Compound  Symmetry  Case  Method  Remark  Computed band gap [eV]  experimental value
Rb2KRhCl6 (10-10)  P-3m1, no. 164  slab thickness = 12.1 Å  HSE06  -  3.7  -
SrCaSn  Pnma  -  r2SCAN  -  0.6  -
OsTlO3 (10-11)  R-3, no. 148  slab thickness = 9.0 Å  r2SCAN  -  0.3  -
Al3BNP3  Cm  (010) surface, 5.2 Å film  PBEsol  doubtful: the gap is so narrow that the bands may be crossed or inverted  0.1  -
La3Zn2Al (110)  P4/mmm, no. 123  slab thickness = 5.2 Å  HISS+SOC  -  0.0  -
LaYO2Te (100)  I4mm, no. 107  slab thickness = 4.0 Å  HSE06  -  2.6  -
SrGaP (001)  Pnma, no. 62  slab thickness = 8.7 Å  r2SCAN+rVV10  -  0.0  -
Ga6Al2P4SbAs3  Cm, no. 8  -  PBEsol+D3(BJ)  -  0.5  -
BiGaO3  Pcca  (001) surface, 19.8 Å film  PBEsol  -  1.9  -
AlBiV2O8  P-1, no. 2  -  LAK  -  2.3  -
Ge4SSe3  P21/m, no. 11  -  GW (G0W0@r2SCAN)  -  1.4  GeS0.25Se0.75 (alloy, Pnma): band gap 1.27 eV (nanostructure, diffuse reflectance)
HfZr4Se10  C2/m, no. 12  ultrathin sheet, 1 layer thick  optB88-vdW  -  0.6  -
SnSi2Ge3  C2/m  -  LDA  -  0.0  -
MgSiPAs  -  (010) thin film, thickness ≈ 8 Å, indexed as {110} in the underlying tetragonal cell, Bi substituted for the outermost As  PBEsol  -  0.8  -
Hf4Fe  -  (100) film, about 12 Å thick, with Sc for the outermost Hf  HSE06  -  0.0  -
Mg2SiSe4  Fd-3m, no. 227  -  r2SCAN  -  0.6  -
Pt7Ag6 (10-11)  R-3m, no. 166  slab thickness = 13.5 Å  HSE06  -  0.0  -
TaIrZn2  I-4m2  -  mBEEF  -  0.2  -
MgZnTe2 (110)  I-42d, no. 122  slab thickness = 15.5 Å  PBEsol  -  2.0  -
LaAu2ZnGa2  P-3m1  -  HSEsol  -  0.0  -
MgCd2SSe2 (100)  Cmc21, no. 36  slab thickness = 12.6 Å  HSE03  -  2.7  -
InAlSe2  I4/mcm  (100) surface, 12.2 Å film  SG4  -  0.0  -
Sr2OTe  Cmcm, no. 63  -  HSE06  -  2.3  -
AcAt3  -  (0001) thin film, ~12 Å thick, outermost At replaced by Cl  sX-LDA  -  2.6  -
V2N  P42/mnm  -  r2SCAN  -  0.0  -
Nb2RhAu2  Immm, no. 71  -  HSE06  -  0.0  -
SrCu2Se2  P-3m1, no. 164  -  r2SCAN+D3(BJ)  -  1.0  -
SrPb5Te6  P-31m, no. 162  -  HSE06  -  0.5  -
CdHgS2 (100)  Pna21, no. 33  slab thickness = 10.8 Å  TASK  -  1.9  -
YIrSi  Pnma  -  HSEsol  -  0.0  band gap 0 eV (a metal, no gap)
Mg2RuGa (10-10)  P63/mmc, no. 194  slab thickness = 3.7 Å  r2SCAN  -  0.0  -
InAl4Sb5  Imm2, no. 44  -  r2SCANh  -  1.8  -